{"formula": "T′-Nd2CuO4", "sg": "I4/mmm", "measured": "a = 3.944 Å (tetragonal)", "xc": "r2SCANh", "length of lattice vector a [Å]": 3.944, "c-axis length [Å]": 12.234}
{"formula": "thallium selenoiodide", "sg": "P4/mnc", "case": "lattice parameters and atomic positions from r2SCAN+rVV10", "measured": "band gap 1.86 eV (single crystal, indirect)", "xc": "mBJ", "calculated band-gap energy [eV]": 1.99}
{"formula": "C15 HfMo2", "measured": "volume 18.13 Å³/atom (diffraction)", "xc": "revPBE", "mean atomic volume [Å3/atom]": 18.3}
{"formula": "L12 NbRh3", "xc": "vdW-DF3-opt2", "elastic stiffness c33 [GPa]": 424, "elastic stiffness c44 [GPa]": 191, "elastic stiffness c66 [GPa]": 191}
{"formula": "gadolinium aluminate perovskite", "xc": "HSE", "high-frequency dielectric constant": 3.91}
{"formula": "strontium nitrate", "sg": "Pa-3", "measured": "bulk modulus 33.66 GPa (293 K, from ultrasonic elastic constants)", "xc": "B3LYP", "bulk modulus K [GPa]": 29}
{"formula": "hexagonal Na3Sb", "sg": "P63/mmc", "measured": "a = 5.37, c = 9.52 Å (DO18)", "xc": "r2SCAN+D4", "length of lattice vector a [Å]": 5.315, "c-axis length [Å]": 9.454}
{"formula": "lanthanum magnesium titanate", "sg": "P2_1/c", "xc": "r²SCAN", "high-frequency dielectric constant": 4.81}
{"formula": "pyrite cobalt disulfide", "measured": "volume 14.16 Å³/atom (295 K, diffraction)", "xc": "PBE+U", "mean atomic volume [Å3/atom]": 14.8}
{"formula": "CeS", "sg": "Fm-3m", "measured": "formation enthalpy -456.7 kJ/mol (298 K)", "xc": "MACE-MPA-0 (a learned potential that was trained on PBE), at its own relaxed structure and not DFT's", "E_form [eV atom⁻¹]": -2.03}
{"formula": "tolbachite (CuCl2)", "sg": "C2/m", "xc": "PBE0", "calculated direct gap Eg^dir [eV]": 3.82}
{"formula": "pyrite-type rhodium diselenide", "xc": "r2SCAN+D4", "total magnetic moment per atom [μB per atom]": 0.00}
{"formula": "L12 Rh3Zr", "measured": "volume 14.68 Å³/atom (diffraction)", "xc": "revTPSS", "mean atomic volume [Å3/atom]": 15.0}
{"formula": "gamma-cuprous bromide", "sg": "F-43m", "measured": "refractive index 2.152 (at 532 nm)", "xc": "HSE06+D3", "remark": "of the electrons alone, at long wavelengths", "refraction index": 2.07, "birefringence Δn": 0.000}
{"formula": "spinel zinc chromite", "xc": "GGA-PBE", "highest Γ-point phonon frequency including LO-TO splitting [cm-1]": 645}
{"formula": "rock salt europium(II) telluride", "measured": "ordered moment 6.94 μB (NaCl type, for Eu, extrapolated to 0 K)", "xc": "optB86b-vdW", "site-resolved spin magnetic moment of Eu [Bohr magnetons]": 6.82}
{"formula": "rock-salt CsF", "sg": "Fm-3m", "case": "on the r2SCAN structure", "measured": "band gap 9.9 eV", "xc": "r2SCANh", "calculated band-gap energy [eV]": 7.04}
{"formula": "cesium-I", "xc": "LAK", "total magnetic moment per atom [μB per atom]": 0.21}
{"formula": "BaB6", "sg": "Pm-3m", "xc": "HSE", "elastic stiffness c33 [GPa]": 406, "elastic stiffness c44 [GPa]": 113, "elastic stiffness c66 [GPa]": 113}
{"formula": "AgGeYb", "sg": "P-62m", "xc": "BEEF-vdW", "E_form [eV atom⁻¹]": -0.44}
{"formula": "Tl-2212 (Tl2212)", "measured": "a = 3.855 Å (Tl-2212, single crystal, self-flux grown, nominal oxygen content)", "xc": "MS2", "length of lattice vector a [Å]": 3.855, "c-axis length [Å]": 29.803}
{"formula": "KEuGeS4", "sg": "P21", "xc": "r2SCAN+D4", "site-resolved spin magnetic moment of Eu [Bohr magnetons]": 6.35}
{"formula": "PrScO3", "sg": "Pnma", "xc": "PBE0", "E_form [eV atom⁻¹]": -3.64}
{"formula": "ZrSe3", "sg": "P21/m", "xc": "RPBE", "static relative permittivity": 10.7}
{"formula": "cesium bismuth bromide", "sg": "P-3m1", "measured": "a = 7.969, c = 9.858 Å (trigonal (I), 300 K, powder XRD)", "xc": "optB86b-vdW", "length of lattice vector a [Å]": 7.910, "c-axis length [Å]": 9.820}
{"formula": "D022 titanium trialuminide", "sg": "I4/mmm", "xc": "B3LYP", "mean atomic volume [Å3/atom]": 16.0}
{"formula": "Li2SO4·H2O", "sg": "P21", "case": "on the r2SCAN structure", "xc": "G₀W₀@HSE06", "calculated band-gap energy [eV]": 10.24}
{"formula": "pyrite-type nickel disulfide", "sg": "Pa-3", "xc": "PBE+D3", "remark": "D3 may have made this false; in its own antiferromagnetic order", "total magnetic moment per atom [μB per atom]": 0.00}
{"formula": "A15 IrNb3", "measured": "Debye temperature 377 K (A15)", "xc": "optB88-vdW", "compressional wave velocity vp [km s⁻¹]": 5.59, "S-wave velocity VS [km s⁻¹]": 2.94, "Debye temperature TD [K]": 375}
{"formula": "yttrium(III) chloride", "sg": "C2/m", "measured": "formation enthalpy -1001 kJ/mol, or -2.594 eV/atom", "xc": "r2SCAN+D4", "E_form [eV atom⁻¹]": -2.67}
{"formula": "Heusler MnRh2Sn", "xc": "B3LYP", "E_form [eV atom⁻¹]": -0.69}
{"formula": "potassium triborate", "sg": "P2_1/c", "xc": "PET-OMat (a learned potential that was trained on PBE), at its own relaxed structure and not DFT's", "mean atomic volume [Å3/atom]": 12.6}